DFT-LDA gives Ti3Co3Ge2Si [P-62m] ((0001) biaxial strain, ε∥ = +1%, ε⊥ = 0) a total magnetic moment per atom of 0.09 μB/atom. DFT-LDA gives CoNi [P4/mmm] ((001) biaxial strain, ε∥ = +1.5%, ε⊥ = 0) a total magnetic moment per atom of 1.10 μB/atom. When unstrained CoNi (alloy, Fm-3m) is measured, the saturation moment per atom is 1.235 μB (magnetic induction). revPBE predicts that LiFePO4 [Pnma] (+1.6% biaxial strain in the (100) plane) (remark: not the ground state) has a total magnetic moment per atom of 0.57 μB/atom. In the lab, unstrained LiFePO4 (orthorhombic olivine, Pnma) shows a saturation moment per atom of 0.6286 μB (single crystal, in a saturating field, 5 K, pulsed-field magnetization). PBE+U predicts that FeOCl [P2/c] ([100] axis strained uniaxially by +1%) has a total magnetic moment per atom of 0.00 μB/atom. DFT-LDA gives MnB2 [P6/mmm] ((0001) in-plane biaxial strain of +3%) a total magnetic moment per atom of 0.00 μB/atom. When unstrained MnB2 (AlB2 type, P6/mmm) is measured, the saturation moment per atom is 0.0833 μB (bulk magnetic measurements). GGA-PBEsol gives Ag2CoAl [P3m1] (at 2.5 GPa) a total magnetic moment per atom of 0.28 μB/atom. GGA-PBEsol predicts that ZnMnSeTe [R-3m] (spins antiparallel between neighbouring (10-10) planes) has a total magnetic moment per atom of 0.00 μB/atom. optB88-vdW predicts that ordered TiCl1.5I1.5 [Amm2] ([100] axis strained uniaxially by +0.5%) has a total magnetic moment per atom of 0.00 μB/atom. GGA-PBE gives MnZnOTe [P3m1] ((0001) in-plane biaxial strain of +1%) a total magnetic moment per atom of 1.25 μB/atom. GGA-PBEsol predicts that CrNbS4 [Cmmm] (+2% uniaxial strain along [001], other dimensions held) has a total magnetic moment per atom of 0.43 μB/atom. GGA-PBEsol gives MnMoN2 [P-6m2] (remark: not the ground state) a total magnetic moment per atom of 0.72 μB/atom. PBE+U predicts that Ca3Fe2MnO8 [P21] has a total magnetic moment per atom of 0.00 μB/atom. WC gives Cu2Sb-type MnAlGe [P4/nmm] a total magnetic moment per atom of 0.59 μB/atom. When it is measured, the saturation moment per atom is 0.567 μB (Cu2Sb type). GGA-PBE predicts that EuZn2Ge2 [P4/nmm] has a total magnetic moment per atom of 1.38 μB/atom. In the lab, EuZn2Ge2 (I4/mmm) shows a saturation moment per atom of 1.32 μB (powder, in a saturating field, 2 K, magnetization at 5.5 T). GGA-PBEsol gives NbRuCo3Cu3 [P-4m2] a total magnetic moment per atom of 0.45 μB/atom. GGA-PBEsol gives Cs4GaVAs4 [I222] (-1.2% biaxial strain in the (010) plane) a total magnetic moment per atom of 0.00 μB/atom.